Formula & Space group & System & Theory & Remark & Result & measured \\
\hline
CuAu-I-type GaSb$_{0.5}$As$_{0.5}$ & - & - & AM05 & without LO-TO splitting & ω$_{max}$(Γ) 233 cm-1 & - \\
orthorhombic ZrHfMo$_2$Si$_4$ & Pmm2 & - & optB88-vdW & - & volume 16.9 Å3/atom & - \\
tetragonal ordered Zr$_{0.5}$Ti$_{0.5}$O$_2$ & I$\bar{4}$m2 & -1.6% biaxial strain in the (001) plane & PBEsol & - & computed E$_g$ (direct) 2.579 eV & unstrained Zr0.5Ti0.5O2 (alloy, Pbcn): band gap 3.65 eV (diffuse reflectance at room temperature) \\
tetragonal ordered ZnS$_{0.5}$Se$_{0.5}$ & P$\bar{4}$m2 & - & PBE+D3(BJ) & - & direction-averaged hole mass m$_h$ (harmonic mean) 0.310 m₀ & - \\
InGaSeTe & R3m & -1.2% biaxial strain in the (0001) plane & HSE06@PBE & - & computed E$_g$ (direct) 1.164 eV & - \\
trigonal ordered In$_{0.25}$Ga$_{0.75}$Se & P3m1 & - & PBE+D3(BJ) & - & C$_{13}$ 11.93 GPa; C$_{33}$ 35.80 GPa; C$_{44}$ 10.20 GPa; Voigt-Reuss-Hill Poisson ratio ν$_{VRH}$ 0.252 & - \\
tetragonal ordered Hf$_{0.5}$Ti$_{0.5}$O$_2$ & I$\bar{4}$m2 & +1.5% biaxial strain in the (001) plane & PET-MAD-S 1.6 (machine-learned potential) & - & lowest q = 0 optical phonon frequency ν$_{opt}$ (minus sign if imaginary) -196.2 cm-1 & - \\
cubic Cs$_2$PbGeI$_6$ & Fm$\bar{3}$m & - & PBEsol & - & E$_{form}$ -1.10 eV/atom & - \\
ZnGeN2 & P3m1 & on the lattice of ZnSiN2 & PET-OMAD-S+D3(BJ) (machine-learned potential) & - & lowest q = 0 optical phonon frequency ν$_{opt}$ (minus sign if imaginary) 73.54 cm-1 & - \\
trigonal SrAs$_2$O$_6$ & P$\bar{3}$1m & at 4 GPa & LDA & - & volume change -3.014 % & - \\
Pb2SnNbO6 & P4/mmm & - & LAK & doubtful: it includes the strain energy of another functional's geometry & E$_{form}$ -1.91 eV/atom & - \\
trigonal ordered Hf$_{0.5}$Zr$_{0.5}$N & P3m1 & at 6 GPa & PBEsol & - & unit-cell parameter a 3.119 Å; unit cell dimension c 21.51 Å; ρ 10.91 g/cm³; average nearest-neighbor distance ⟨d$_{NN}$⟩ 2.241 Å; minimum first-shell distance around Hf 2.229 Å; maximum distance from Hf to its first-shell neighbors 2.245 Å & - \\
trigonal SnSi$_5$C$_6$ & P3m1 & at 10 GPa & PBEsol & - & volume 10.7 Å3/atom & - \\
cubic YZrNi$_4$ & F$\bar{4}$3m & at 15 GPa & PBEsol & - & density of states within about 0.2 eV of the Fermi energy 0.695 states/eV per atom & - \\
columbite-type SnO$_2$ & - & -1% biaxial strain in the (010) plane & rigid-ion Morse (force field) & - & strain energy 2.815 meV per atom; avg. in-plane stress (+ = tension) -3.837 GPa & - \\
monoclinic In$_2$GaAlN$_4$ & Pm & - & PBEsol & without LO-TO splitting & ω$_{max}$(Γ) 694 cm-1 & - \\